Crystal & Symmetry & System & observed & Method & Remark & Result \\
\hline
IIrTe & P3m1, No. 156 & - & - & r2SCAN+D3(BJ) & - & formation energy -0.34 eV/atom \\
CdPb$_2$Se$_6$Sn$_3$ & C2/m, No. 12 & - & - & GGA-PBEsol & - & elastic Debye temperature 215.1 K \\
H$_2$La$_2$SSe & P$\bar{3}$m1, No. 164 & - & - & vdW-DF3-opt2 & - & formation energy -1.69 eV/atom \\
WCl6 & R-3 & at 4 GPa & WCl6 (R-3) at ambient pressure: highest zone-centre phonon 409 cm⁻¹ (powder, 295 K, FT-Raman) & rev-vdW-DF2 & without LO-TO splitting & highest zone-center phonon frequency 417 cm-1 \\
Co$_5$Ni & P4/mmm, No. 123 & - & - & r²SCAN & - & density 9.071 g/cm³; mean distance to the nearest neighbour 2.474 Å; lattice constant a 2.478 Å; lattice constant c 10.54 Å; mean distance from the Co site to its 12 nearest neighbours 2.479 Å \\
Cd2MgSeTe2 & Imm2 & - & - & GGA-PBEsol & - & volume 31.6 Å³/atom \\
Al2AsSb & P3m1 & - & - & MACE-MPA-0 (machine-learned potential) & - & bulk modulus 61 GPa \\
AlVO4 & Cmcm & - & - & PBEsol+DMFT & - & largest lasting moment of a d shell in the paramagnet 0.000 μB; largest instantaneous moment of a d shell 1.475 μB \\
KNaSnSr & F$\bar{4}$3m, No. 216 & on the lattice of KNaCaSn & - & HSE & - & computed band gap 1.39 eV \\
C$_4$NbTaTi$_2$ & P2/m, No. 10 & - & - & PET-OMat-S (machine-learned potential) & - & bulk modulus 270 GPa \\
AsHfPZr & P$\bar{6}$m2, No. 187 & - & - & rVV10 & - & density of states within about 0.2 eV of the Fermi level 0.266 states/eV per atom \\
LiYSn2 & I4/mmm & - & - & r²SCAN & - & resistivity times mean free path, ρλ (in the basal plane) 17.76 10⁻¹⁶ Ω m²; resistivity times mean free path, ρλ (along c) 26.19 10⁻¹⁶ Ω m² \\
AlNiRuTi & F$\bar{4}$3m, No. 216 & - & - & r²SCAN & - & computed band gap 0.00 eV \\
ordered Si$_{0.5}$Ge$_{0.5}$ & P$\bar{4}$m2, No. 115 & - & - & HSE & - & computed smallest direct gap 1.117 eV \\
CsRb4Cl5 & Immm & - & - & GGA-PBEsol & doubtful & hole mass (harmonic mean over directions) 1.485 m_e \\
O$_4$TaY & I$\bar{4}$m2, No. 119 & - & O4TaY (M' monoclinic, P2/c): formation enthalpy -2067 kJ/mol (powder, 298 K, oxide melt solution calorimetry with literature oxide enthalpies) & RPA@r2SCAN & - & formation energy -3.41 eV/atom \\
C$_2$Ge$_2$Mn$_3$V & P3m1, No. 156 & - & - & GGA-PBEsol & - & density of states within about 0.2 eV of the Fermi level 0.614 states/eV per atom; spin polarisation near the Fermi level -18.34 %; shear modulus (Hill average) 98.61 GPa; Young's modulus (Hill average) 252.8 GPa; elastic constant C11 296.2 GPa; elastic constant C12 120.6 GPa \\
AsNO & I2$_1$2$_1$2$_1$, No. 24 & on the lattice of PNO & - & GGA-PBEsol & - & computed smallest direct gap 2.935 eV \\
ordered SnS$_{0.4}$Se$_{0.6}$ & R$\bar{3}$m, No. 166 & - & - & r2SCAN+SOC & doubtful: it includes the strain energy of another functional's geometry & formation energy -0.40 eV/atom \\
AgMgPdY & F$\bar{4}$3m, No. 216 & - & - & PET-OMAD-S (machine-learned potential) & - & formation energy -0.54 eV/atom \\
Pb3Zn3Te4Se2 & P1 & - & - & rVV10 & - & bulk modulus 24 GPa \\
O$_4$ScTa & Cmc2$_1$, No. 36 & - & - & GGA-PBEsol & doubtful & mean electron effective mass 2.02 m_e \\
Pt$_2$S$_2$SeTe & Pm, No. 6 & +1.5% shear strain between [010] and [100] & - & HSE06+D3(BJ) & - & computed band gap 0.00 eV \\
Al$_3$CuIr$_2$Zr$_3$ & P$\bar{6}$2m, No. 189 & - & - & PET-MAD-S 1.6 (machine-learned potential) & - & volume 17.0 Å³/atom \\